Simulation summary

| formula | space group | case | experimental value | theory | volume [Å³/atom] |
|---|---|---|---|---|---|
| Rb2FBr | P4/mbm, no. 127 | uniaxial strain ∥ [100]: +1% | - | WC | 30 |
| TaReSe4 | P-6m2, no. 187 | - | - | optB88-vdW | 22 |
| BaPbTi2O6 | Imm2, no. 44 | -1.5% biaxial strain parallel to (001) | - | DFT (PBE) | 13 |
| zinc blende gallium bismide | - | - | - | SCAN | 31 |
| ZrMoN2 | P-3m1, no. 164 | - | - | PET-OMAD-S (machine-learned potential) | 11 |
| PbZnSTe | P4/mmm, no. 123 | - | - | PET-MAD-S 1.6 (machine-learned potential) | 26 |
| SnPb3Se4 | Cmmm, no. 65 | - | - | CHGNet 0.3.0 (machine-learned potential) | 29 |
| cristobalite-type germanium oxide | P4_12_12, no. 92 | - | GeO2 (P42/mnm): volume = 9.21 Å³/atom (diffraction) | PBE+D3 | 15 |